Calculated properties

1. rhombohedral I6InNaTl2 (space group R3, rhombohedral): r2SCAN+rVV10 V/N 39.8 Å³ per atom
2. tetragonal AlAuPt6 (space group P4/mmm, tetragonal): r2SCAN meta-GGA V/N 15.3 Å³ per atom
3. CaPdSi2 (space group Immm): r2SCAN meta-GGA V/N 18.3 Å³ per atom
4. tetragonal Ag2Pt3 (space group I4/mmm, tetragonal): r2SCAN meta-GGA V/N 16.0 Å³ per atom
5. monoclinic Ca(IO3)2·H2O (space group P2_1/c, monoclinic): r2SCAN meta-GGA V/N 13.3 Å³ per atom; vs expt.: volume 13.27 Å³/atom (diffraction)
6. AgSnGeS4 (space group Imma): r2SCAN meta-GGA V/N 21.7 Å³ per atom
7. K2BiPuSe4 (space group P2/m): r2SCAN+rVV10 V/N 30.0 Å³ per atom
8. tetragonal As2MgPd5Y (space group P4/mmm, tetragonal): r2SCAN meta-GGA V/N 16.9 Å³ per atom
9. rhombohedral Ag2AlGaY4 (space group R-3m, rhombohedral): r2SCAN meta-GGA V/N 23.8 Å³ per atom
10. monoclinic ClNO6 (space group C2/c, monoclinic): r2SCAN+rVV10 V/N 12.6 Å³ per atom
11. monoclinic Co2La2NP2 (space group C2/m, monoclinic): r2SCAN meta-GGA V/N 16.9 Å³ per atom
12. tetragonal GdNi2Si2 (space group I4/mmm, tetragonal): r2SCAN meta-GGA V/N 15.0 Å³ per atom
13. monoclinic CrNi2Se3 (space group P2_1/m, monoclinic): r2SCAN+rVV10 V/N 18.5 Å³ per atom
14. orthorhombic Au5NbPd6 (space group Cmmm, orthorhombic): r2SCAN meta-GGA V/N 16.1 Å³ per atom
15. triclinic Cr2Ni5Rh2 (space group P-1, triclinic): r2SCAN meta-GGA V/N 11.8 Å³ per atom
16. orthorhombic Al3MnRu4 (space group Pmmm, orthorhombic): r2SCAN meta-GGA V/N 13.3 Å³ per atom
17. tetragonal N2TiZr (space group I4_1/amd, tetragonal): r2SCAN meta-GGA V/N 10.9 Å³ per atom
18. triclinic C6H11N15O6 (space group P-1, triclinic): r2SCAN+rVV10 V/N 9.5 Å³ per atom; vs expt.: volume 9.94 Å³/atom (104 K, diffraction)
19. Ti3Pt2Ga3 (space group P-62m): r2SCAN meta-GGA V/N 16.0 Å³ per atom
20. monoclinic Fe4Mn8Y (space group Cm, monoclinic): r2SCAN meta-GGA V/N 14.3 Å³ per atom
21. orthorhombic Ga3NbRu4 (space group Pmmm, orthorhombic): r2SCAN meta-GGA V/N 14.1 Å³ per atom
22. monoclinic B5Fe3La2 (space group C2, monoclinic): r2SCAN meta-GGA V/N 13.0 Å³ per atom
23. cubic CoFeSnTa (space group F-43m, cubic): r2SCAN meta-GGA V/N 14.4 Å³ per atom
24. tetragonal IrNiSn2Sr (space group P4/nmm, tetragonal): r2SCAN meta-GGA V/N 21.7 Å³ per atom